C14 Laves phase TiFe2 (P63/mmc), +3.6% uniaxial strain along [0001], other dimensions held; PBE (remark: doubtful); density of electronic states g(E) within roughly 0.4 eV on either side of the Fermi level 1.114 states/eV per atom; spin polarisation near the Fermi level -8.42 %; highest spin moment of any atom 1.810 μB; strain energy 13.84 meV per atom; uniaxial tensile stress (negative in compression) 9.762 GPa [expt.: TiFe2 (P63/mmc): ordered moment 1.4 μB (for Fe, the largest, on the 6h site, at 4 K)]
GeN4Si2 (P21/m, No. 11); PBE+D3; harmonic average of the effective mass of holes over crystal directions 1.118 m_e
ordered HfS0.5Se1.5, two-dimensional crystal; PBE; ionization energy 5.69 eV
Ni3Sn2Bi2 (Cm), -2% biaxial strain in the (010) plane; MACE-MPA-0 (machine-learned potential); volume per atom 19.5 Å³ per atom
HfS2Se2V, two-dimensional crystal; PBEsol; net magnetization 0.18 Bohr magnetons per atom
Cr3Pt (P63/mmc, No. 194); vdW-DF-C09 (remark: doubtful: it includes the strain energy of another functional's geometry); E_form 0.01 eV per atom
BiNi (P63/mmc), on the lattice of BiPd; WC; density of electronic states g(E) within roughly 0.2 eV on either side of the Fermi level 0.760 states/eV per atom; mean Fermi velocity ⟨vF⟩ 5.341 10⁵ m/s; highest spin moment of any atom 0.000 μB
SnSi3Ge4 (R3m), -2.4% biaxial strain in the (10-10) plane; GFN1-xTB (tight binding); density of electronic states g(E) within roughly 0.2 eV on either side of the Fermi level 0.067 states/eV per atom; strain energy 11.44 meV per atom; average in-plane stress (tensile positive) -3.114 GPa